Simulation summary

| Crystal | Space group | System | Theory | Remark | Volume [Å³ per atom] | experimental value |
|---|---|---|---|---|---|---|
| CdHgZn6Te8 | Cm | -3% uniaxial strain along [010] | PET-OMAD-S (machine-learned potential) | - | 29.2 | - |
| C2H6IP | Pbca, no. 61 | - | rVV10 | - | 13.3 | - |
| fct FePt | - | biaxial ε∥ = +0.8%, (001) plane | r²SCAN+rVV10 | not the ground state | 13.9 | unstrained FePt (P4/mmm): volume 13.70 Å³/atom (diffraction) |
| NiAgPt5 | R3m | - | r²SCAN | - | 15.0 | - |
| Co2PbV | Fm-3m, no. 225 | - | HSE06 | doubtful: the cell isn't fully relaxed | 14.4 | - |
| MgCdGe2As4 | P1 | - | PBEsol | - | 24.8 | - |
| Hg2STe | R3m, no. 160 | - | PBEsol | - | 29.9 | - |
| CrZn | P4/nmm, no. 129 | ↑↓↑↓ spin order | PBEsol | - | 12.5 | - |